Simulation summary

crystal, space group, system, functional, remark, ionization energy [eV], observed
3R-molybdenum disulfide, -, "isolated sheet, 2 layers", r2SCAN meta-GGA, doubtful, 5.5, "MoS2 (2H monolayer, P63/mmc): ionisation energy = 6.02 eV (monolayer, UPS)"
WMo2S6, -, isolated sheet, HSEsol, -, 6.3, -
lithium niobate(001), "C2/c, No. 15", 19.6 Å film, PBE0@PBE, -, 7.8, -
GaAlO3(11-20), "R-3, No. 148", 4.9 Å film, HSE06@PBE, -, 8.1, -